MnCoB2 in Pmn2_1, orthorhombic, under uniaxial strain of +1.6% in the [100] direction, other dimensions fixed; DFT (PBE); magnetization M: 0.49 μB/atom [measured: unstrained Co0.5Mn0.5B (alloy, Pnma): saturation moment per atom = 0.4245 μB (VSM)]
C15 ZrFe2 in Fd-3m; r2SCAN meta-GGA; magnetization M: 1.19 μB/atom [measured: saturation moment per atom = 1.153 μB (single crystal, 4.2 K, saturation magnetization)]
Fe3Rh in R-3m, rhombohedral; WC; magnetization M: 2.06 μB/atom [measured: Fe0.75Rh0.25 (alloy): saturation moment per atom = 2.39 μB (0 K)]
CrAu4 in I4/m, tetragonal, -0.5% uniaxial deformation along [100]; DFT (PBEsol); magnetization M: 0.76 μB/atom
Fe2CTe in Pmc2_1, orthorhombic; SCAN; magnetization M: 0.47 μB/atom
VNBr in Cmmm, orthorhombic, at 6 GPa; DFT (PBE); magnetization M: 0.17 μB/atom
MnGeSe3 in R3; DFT (PBE) (remark: not the ground state); magnetization M: 0.00 μB/atom
Fe2Ni4GeSi in P4/mmm, tetragonal, (001) plane strained biaxially by +2%; DFT-LDA; magnetization M: 0.65 μB/atom
Nb2VN3 in Immm; DFT (PBE); magnetization M: 0.17 μB/atom
Mn2IrNi in C2/m, monoclinic; DFT (PBEsol); magnetization M: 0.00 μB/atom
MnWAl2 in P4/mmm; DFT (PBE); magnetization M: 0.62 μB/atom
CrAsSe4, free-standing 2D crystal, in-plane ε_xx = ε_yy = -1.5%; HSEsol (remark: doubtful: the k-mesh, or the interpolation on it, may be too coarse); magnetization M: 0.43 μB/atom
HfW2VO8 in P2/m, monoclinic; DFT (PBEsol); magnetization M: 0.41 μB/atom
Cu3Co2Ni in P-3m1, trigonal; revPBE; magnetization M: 0.56 μB/atom
SrMnSi3O9 in P-6c2, hexagonal; r2SCAN meta-GGA; magnetization M: 0.00 μB/atom
CrMnB8 in C2/m, monoclinic; DFT (PBE); magnetization M: 0.06 μB/atom
CrSb in P6_3/mmc, hexagonal, with the lattice vectors of CrAs; r2SCAN meta-GGA; magnetization M: 1.19 μB/atom
Ce2YScO6 in P3m1, trigonal; DFT (PBE); magnetization M: 0.20 μB/atom
bcc Fe in Im-3m; LAK; magnetization M: 2.75 μB/atom [measured: saturation moment per atom = 2.22 μB (bulk)]
Ni3Ag in Cmmm, orthorhombic; DFT (PBE); magnetization M: 0.38 μB/atom
Li2GdIn4 in Pnma, orthorhombic; PBE+U; magnetization M: 1.04 μB/atom
FePt2Ni5 in P4/mmm, -1.5% biaxial strain in the (001) plane; DFT-LDA; magnetization M: 0.78 μB/atom
NdVO3 in Pm-3m, at 3 GPa; DFT (PBEsol); magnetization M: 0.71 μB/atom
K2MnPI in Ima2, orthorhombic, ε_biax = +3% in the (100) plane, all other strains zero; DFT (PBE) (remark: not the ground state); magnetization M: 1.00 μB/atom